{"compound": "ScInAu₂O₆", "space_group": "P2/m", "method": "r²SCAN", "remark": "doubtful", "average ε_∞": 6.279, "orientationally averaged refractive index in the long-wavelength limit": 2.506}
{"compound": "CuAl₃P₂Se₂", "space_group": "P4̄m2", "method": "GGA-PBEsol", "remark": "doubtful", "average ε_∞": 8.300, "orientation-averaged phonon thermal conductivity at 300 K [W/(m·K)]": 9.993, "in-plane (⊥ c) lattice thermal conductivity at 300 K [W/(m·K)]": 12.18, "lattice contribution to the c-axis thermal conductivity at 300 K [W/(m·K)]": 5.621, "mean κ_lat of the monoisotopic crystal at T = 300 K [W/(m·K)]": 10.16, "orientationally averaged refractive index in the long-wavelength limit": 2.881}
{"compound": "Ca₄AsTe₂Cl", "space_group": "I4/mmm", "method": "BLYP", "average ε_∞": 6.061, "orientationally averaged refractive index in the long-wavelength limit": 2.462}
{"compound": "KRb3I4Br2Cl2", "space_group": "P1", "method": "GGA-PBEsol", "average ε_∞": 3.458, "orientationally averaged refractive index in the long-wavelength limit": 1.860}
{"compound": "SrCd3In6O12Te", "space_group": "R3m", "method": "r²SCAN", "remark": "doubtful", "average ε_∞": 3.983, "orientationally averaged refractive index in the long-wavelength limit": 1.996}
{"compound": "Mg₂Cd₂STe₃", "space_group": "Cm", "system": "at 0.5 GPa", "method": "GGA-PBEsol", "remark": "doubtful", "average ε_∞": 6.627, "orientationally averaged refractive index in the long-wavelength limit": 2.574}
{"compound": "zinc-blende ZnSe", "space_group": "F-43m", "method": "DFT-LDA", "remark": "doubtful", "average ε_∞": 7.575, "orientationally averaged refractive index in the long-wavelength limit": 2.752, "experiment": "electronic permittivity 5.9, refractive index 2.66 (wavelength given as 500-600 nm)"}
{"compound": "RbCdSbBr₅Cl", "space_group": "P1", "method": "r²SCAN", "average ε_∞": 3.376, "orientationally averaged refractive index in the long-wavelength limit": 1.837}
{"compound": "Cs2CaI4", "space_group": "I4/mmm", "method": "GGA-PBEsol", "average ε_∞": 3.250, "orientationally averaged refractive index in the long-wavelength limit": 1.803, "optical anisotropy Δn (n_e − n_o)": -0.011}
{"compound": "BaAgI₂Br", "space_group": "C2", "method": "r²SCAN", "average ε_∞": 3.839, "orientationally averaged refractive index in the long-wavelength limit": 1.959}
{"compound": "AuInSTe", "space_group": "Cc", "method": "GGA-PBEsol", "average ε_∞": 9.650, "orientationally averaged refractive index in the long-wavelength limit": 3.107}
{"compound": "ferroelectric orthorhombic zirconium(IV) oxide", "method": "r²SCAN", "average ε_∞": 5.038, "orientationally averaged refractive index in the long-wavelength limit": 2.245, "experiment": "ZrO2 (phase not stated): electronic permittivity 4.8 (refractive index squared), refractive index 2.19"}
{"compound": "Cs3RbAu2P2", "space_group": "Pm", "method": "GGA-PBEsol", "remark": "doubtful", "average ε_∞": 7.376, "orientationally averaged refractive index in the long-wavelength limit": 2.716}
{"compound": "HgCl₃", "space_group": "C2", "method": "EV93", "average ε_∞": 3.318, "orientationally averaged refractive index in the long-wavelength limit": 1.821}
{"compound": "Sr₂AuP", "space_group": "Fm3̄m", "method": "GGA-PBEsol", "remark": "doubtful", "average ε_∞": 23.37, "orientation-averaged phonon thermal conductivity at 300 K [W/(m·K)]": 1.423, "mean κ_lat of the monoisotopic crystal at T = 300 K [W/(m·K)]": 1.425, "orientationally averaged refractive index in the long-wavelength limit": 4.834}
{"compound": "PdP₂S₆", "space_group": "Pmna", "method": "GGA-PBEsol", "average ε_∞": 8.293, "orientationally averaged refractive index in the long-wavelength limit": 2.880}